Task: estimate the SCAN result for a (110)-oriented rock salt KCl surface (d_slab = 13.5 Å).
Answer: ionization potential 6.1 eV
As measured, KCl (Fm-3m) has an ionisation energy of 8.72 eV (photoelectric threshold).

Task: estimate the HSE06@PBE result for a (101)-cut slab of PtS (about 9 Å thick, with selenium in place of the outermost sulfur).
Answer: ionization potential 5.8 eV

Q: What does DFT (LDA) give for a 2D sheet of orthorhombic PdS2 (number of layers: 1)?
A: The ionization potential is 5.8 eV.

Task: estimate the WC result for a neutral In antisite on the Lu site in a sheet of InLuAsCl (36 atoms per supercell) (remark: doubtful).
Answer: ionization potential 5.0 eV

Q: What does rVV10 give for a (010)-oriented SnPbS2 surface in Amm2, #38 (d_slab = 4.1 Å)?
A: The ionization potential is 5.2 eV.

Task: estimate the DFT-PBE result for a (11-20)-oriented GeSnSTe surface in R3m, #160 (d_slab = 4.2 Å).
Answer: ionization potential 4.8 eV

Q: What does HSE06@PBE give for a (11-20)-oriented ordered Cd0.5Zn0.5S surface in R3m, #160 (d_slab = 3.9 Å)?
A: The ionization potential is 6.8 eV.

Task: estimate the DFT-PBE result for a 2D sheet of WTe2.
Answer: ionization potential 4.7 eV

Q: What does PW91 give for a (100)-oriented AlIn2As2Sb surface in Imm2, #44 (d_slab = 6.4 Å)?
A: The ionization potential is 4.9 eV.

Task: estimate the DFT-PBE result for the (010) surface of Al4P3As in Cm (9.8 Å film).
Answer: ionization potential 5.6 eV

Task: estimate the PBEsol+D3(BJ) result for a 2D sheet of ε-GaSe (number of layers: 1).
Answer: ionization potential 5.9 eV
Experimentally, GaSe (P-6m2) has an ionisation energy of 5.4 eV (ultraviolet photoemission in ultrahigh vacuum).

Task: estimate the PBEsol+D3 result for a 2D sheet of HgPbSe2 in R3m, #160 (2-layer) (remark: doubtful).
Answer: ionization potential 5.8 eV